La₅Cu₂Bi [I4/mcm], Pb_Bi, 1 out of 4 | MACE-MPA-0 (machine-learned potential) | substitution energy: 0.66 eV
Co₂PdNi₂ [R3m], Li_Pd, doped with 25% lithium | vdW-DF2 | density of states within about 0.4 eV of the Fermi level: 1.202 states/eV per atom | spin polarisation near the Fermi level: -59.31 % | net spin moment of the cell: 18.04 μB | largest spin moment on one atom: 1.649 μB
HfNi2B2 [I4/mmm] | HSE06 | density of states within about 0.4 eV of the Fermi level: 0.356 states/eV per atom
IrO2 [Pa-3] | AM05 (remark: doubtful: the average over energy may be far from the value at the Fermi level itself, and can even change the other way) | density of states within about 0.4 eV of the Fermi level: 0.627 states/eV per atom
Y3GeTe2 [Immm] | r2SCAN+SOC | density of states within about 0.2 eV of the Fermi level: 0.321 states/eV per atom
La₂Au₇Al₃ [P2/m], Ga_Al (next to 2 Al and 6 Au), 1 out of 6 | PBEsol | density of states within about 0.4 eV of the Fermi level: 0.459 states/eV per atom
Hg2Zn3Te5 [R3m] | r2SCAN | hole mass (harmonic mean over directions): 0.131 m_e
In₂Ga₂S₅Se(1 0 0) slab [C2], d_slab = 9.3 Å | r2SCAN (remark: doubtful: the cells may differ in a second way, such as a distortion that only some of them made, so their differences needn't come from the stated change) | calculated smallest direct gap: 2.026 eV
ordered In₀.₅Al₀.₅Se(0 0 1) slab [C2/c], d_slab = 17.2 Å | LDA | electron affinity: 4.23 eV
PdAu2Cu2Zn2 [C2/m], (001) surface, 12.5 Å film | r2SCAN | surface energy: 1.37 J/m²
KTaO₃ [Pm3̄m], Zn_Ta, 1 out of 8 | r2SCAN | net spin moment of the cell: 3 μB | largest spin moment on one atom: 0.301 μB
Nb₂Pt₂Ag₅Pd₃ [Cm] | PBEsol | bulk modulus: 180 GPa
TaVMo2O11 [R3m] | rev-vdW-DF2 | electron effective mass: 0.80 electron masses
BaIrCu [C2/m] | PET-OMat-S (machine-learned potential) | shear modulus (Hill average): 21.62 GPa | Young's modulus (Hill average): 57.57 GPa | Poisson's ratio (Hill average): 0.331 | longitudinal speed of sound in a polycrystal: 3.150 km/s | transverse speed of sound in a polycrystal: 1.583 km/s | elastic Debye temperature: 180.2 K
NbVC [C2/m], neutral vanadium-on-Nb antisite, 36-atom cell, chemical potentials of the pure elements | optPBE-vdW (remark: doubtful: it includes the strain energy of another functional's geometry) | formation energy: -0.06 eV
Au₆Ag₅Cu(0 0 1) slab [Immm], d_slab = 12.1 Å | LDA | work function: 4.88 eV
FrK₂NbO₄ [I4̄2m] | HSE06 | volume: 22.4 Å³ per atom
Ag₂Te₂S [P1̄], Bi_Te (next to 3 Ag and 1 Te), 1 out of 12 | optPBE-vdW | density of states within about 0.4 eV of the Fermi level: 0.388 states/eV per atom
Zr₄PdAg [P4/mmm], neutral Va_Zr (12-fold site), 24 atoms/cell | r2SCAN+SOC | density of states within about 0.4 eV of the Fermi level: 0.798 states/eV per atom
Gd₂CuO₄ [I4/mmm] | PBEsol+DMFT | largest lasting moment of a d shell in the paramagnet: 0.222 μB | largest instantaneous moment of a d shell: 0.787 μB | mass enhancement of the quasiparticles: 1.940
Sc₆O₅(0 1 0) slab [C2/m], d_slab = 14.1 Å | PBEsol | work function: 2.86 eV
wolframite NiWO₄(0 1 0) slab, d_slab = 16.9 Å | PBEsol+DMFT (remark: not the ground state) | calculated band gap: 3.27 eV; vs expt.: NiWO4 (P2/c): optical gap 3.0 eV (from a Tauc plot that assumes an indirect gap, at room temperature, by optical absorption, on a platelet of compacted powder)
Fe₅GaAl₂ [I4/mmm], neutral Va_Fe (next to 4 Al, 2 Fe and 2 Ga), 32 atoms/cell | HSE06 | density of states within about 0.4 eV of the Fermi level: 0.276 states/eV per atom | spin polarisation near the Fermi level: -17.33 % | net spin moment of the cell: 46.05 μB | largest spin moment on one atom: 2.940 μB
HfAgZn₁₄ [Amm2], neutral Va_Zn (next to 1 Ag, 1 Hf and 12 Zn), 32 atoms/cell | HSE06 | density of states within about 0.4 eV of the Fermi level: 0.263 states/eV per atom